Computed values

Calculations on ordered In<sub>0.5</sub>Al<sub>0.5</sub>Sb (space group R3m) (uniaxial [0001] strain of -3%) with SevenNet-0+D3(BJ) (machine-learned potential) (remark: without LO-TO splitting) yield a highest Γ-point phonon frequency of 293 cm⁻¹.

With PBEsol, we obtain for NbP (space group P-6m2) ((0001)-plane biaxial strain: +1%) (remark: without LO-TO splitting) a highest Γ-point phonon frequency of 368 cm⁻¹. As measured, unstrained NbP (I41md) has a highest zone-centre phonon of 391 cm⁻¹ (single crystal, Raman at room temperature).